Computed values

Crystal & Space group & Case & Functional & Remark & Result & measured \\
\hline
tetragonal Ba2TiPbO6 & P4/mmm, tetragonal & - & PBE & - & D(E) averaged from about 0.2 eV below to about 0.2 eV above E_F 0.054 states/eV per atom & - \\
cubic Cd3GaN & Pm-3m, cubic & - & PET-OMat-S (machine-learned potential) & - & compression modulus 64 GPa & - \\
HfWO5 & Pmc21 & - & r2SCAN & doubtful & hole eff. mass (directional harmonic avg.) 5.006 m_0 & - \\
alpha-quartz SiO2 & P3221 & -1% biaxial strain in the (0001) plane & PBEsol & without LO-TO splitting & highest-frequency Γ mode without LO–TO splitting 1138 cm-1 & unstrained SiO2 (P3221): highest zone-centre phonon 1157 cm⁻¹ (1.5 K, infrared reflectivity fit) \\
Cu2ScGaO4 & P-3m1 & - & PBE0 & - & computed E_gap 2.63 eV & - \\
tetragonal cesium superoxide & - & under biaxial strain of -3.6% in the (001) plane & LDA & - & cell volume per atom 19.5 Å3/atom & unstrained CsO2 (I4/mmm): volume 24.55 Å³/atom (diffraction) \\
monoclinic Ge2STe & Cm, monoclinic & under biaxial strain of -2.25% in the (100) plane & LDA & - & cell length a 7.198 angstrom; lattice parameter b 3.868 angstrom; unit cell dimension c 6.606 angstrom; ρ 5.808 g/cm^3; average nearest-neighbor distance 2.557 angstrom; shortest Ge nearest-neighbour distance 2.473 angstrom & - \\
MnFeCo2 & P4mm & -0.5% uniaxial strain along [100] & PBEsol & doubtful & cell volume per atom 10.2 Å3/atom & - \\
orthorhombic Ge2TeSe & Pmc21, orthorhombic & under uniaxial strain of -1.2% in the [100] direction & rev-vdW-DF2 & - & cell length a 4.032 angstrom; lattice parameter b 4.470 angstrom; unit cell dimension c 11.54 angstrom; ρ 5.617 g/cm^3; average nearest-neighbor distance 2.634 angstrom; shortest Te nearest-neighbour distance 2.783 angstrom & - \\
orthorhombic germanium monoxide & Cmc21, orthorhombic & at a pressure of 2 GPa & rev-vdW-DF2 & - & hole eff. mass (directional harmonic avg.) 1.192 m_0 & - \\
monoclinic MgCd4ZnTe6 & Cm, monoclinic & - & PBE+D3 & doubtful: it includes the strain energy of another functional's geometry & formation energy from the elements -0.48 eV atom⁻¹ & - \\
monoclinic Ba2LaTaO6 & C2/m, monoclinic & under biaxial strain of +2% in the (001) plane & PW91 & - & energy relative to the unstrained structure 6.621 meV/atom; average in-plane stress (tensile positive) 3.286 GPa & - \\
cubic Na3SI & Pm-3m, cubic & relaxed from the R32 structure & PBE & - & energy relative to the Pm-3m phase 0.00 meV/atom & - \\
In2GaAlO6 & P-6m2 & +2% biaxial strain in the (0001) plane & HSE06 & - & computed E_gap 3.04 eV & - \\
trigonal SnZrWS6 & P3m1, trigonal & at the lattice parameters of SnZrWSe6 & rev-vdW-DF2 & - & average nearest-neighbor distance 2.559 angstrom; average S-site bond length (3 nearest neighbors) 2.559 angstrom & - \\
LiInO2 & I41/amd & -2% uniaxial strain along [001] & PBEsol & - & cell volume per atom 10.8 Å3/atom & - \\
orthorhombic SiGe & Pmm2, orthorhombic & - & HSE03 & - & computed smallest valence-to-conduction band gap at the same k-point 1.023 eV & - \\
tetragonal Au4NCl & I-4m2, tetragonal & - & PBEsol & - & D(E) averaged from about 0.2 eV below to about 0.2 eV above E_F 0.222 states/eV per atom & - \\
HfZrNb2O8 & Pm & - & PBEsol & doubtful & D(E) averaged from about 0.4 eV below to about 0.4 eV above E_F 0.421 states/eV per atom & - \\
hexagonal BaRu2 & P6/mmm, hexagonal & - & PBEsol & - & cell volume per atom 24.9 Å3/atom & - \\
hexagonal MgFBr & P63/mmc, hexagonal & under uniaxial strain of +2.4% in the [1-100] direction & r2SCAN & - & electron band mass 0.39 m_0 & - \\
BePtSe3 & Cmcm & at 4 GPa & revPBE & - & computed E_gap 0.00 eV & - \\
monoclinic BiFeTa2O8 & Cm, monoclinic & - & PBEsol & - & cell volume per atom 12.7 Å3/atom & - \\
orthorhombic titanium orthosilicate & Cmmm, orthorhombic & - & r2SCAN & without LO-TO splitting & highest-frequency Γ mode without LO–TO splitting 874 cm-1 & - \\
orthorhombic RuV2WO10 & Pmn21, orthorhombic & under biaxial strain of +1% in the (001) plane & PET-OMat-S (machine-learned potential) & - & cell volume per atom 16.9 Å3/atom & - \\
monoclinic AgInCl4 & C2/m, monoclinic & under biaxial strain of -0.75% in the (100) plane & PBE+D3(BJ) & - & min. optical phonon freq. at Γ (imag. as negative) 35.13 cm-1; average high-frequency dielectric constant 3.618; directionally averaged long-wavelength refractive index 1.902 & - \\
trigonal TiWC & P3m1, trigonal & - & PBEsol & - & D(E) averaged from about 0.2 eV below to about 0.2 eV above E_F 0.345 states/eV per atom; average electron speed at the Fermi level 2.229 10⁵ m/s; arithmetic mean of the Voigt and Reuss shear moduli 124.9 GPa; Hill Young's modulus E_H 322.5 GPa; elastic stiffness c11 474.4 GPa; elastic stiffness c12 170.8 GPa & - \\
orthorhombic AuCuSn2 & Imm2, orthorhombic & under biaxial strain of -3% in the (100) plane & PBE & - & cell length a 4.494 angstrom; lattice parameter b 10.37 angstrom; unit cell dimension c 7.215 angstrom; ρ 9.834 g/cm^3; average nearest-neighbor distance 2.641 angstrom; shortest Au nearest-neighbour distance 2.591 angstrom & - \\
orthorhombic tungsten trioxide & Cmcm, orthorhombic & under biaxial strain of +1.6% in the (010) plane & PBE & - & electron band mass 0.36 m_0 & unstrained WO3 (P21/c): electron mass 0.9 m_e (298 K, approximate value) \\
monoclinic ZrTiSn2S8 & P2/m, monoclinic & under biaxial strain of +1.6% in the (001) plane & LDA & - & computed E_gap 0.00 eV & - \\
cubic Co3Fe & Pm-3m, cubic & - & r2SCAN & - & cell volume per atom 11.0 Å3/atom & - \\
CaC2-type barium peroxide & - & under uniaxial strain of +2% in the [100] direction & PET-OMat-S (machine-learned potential) & - & energy relative to the unstrained structure 1.927 meV/atom; longitudinal stress in uniaxial tension (+) or compression (−) 1.818 GPa & - \\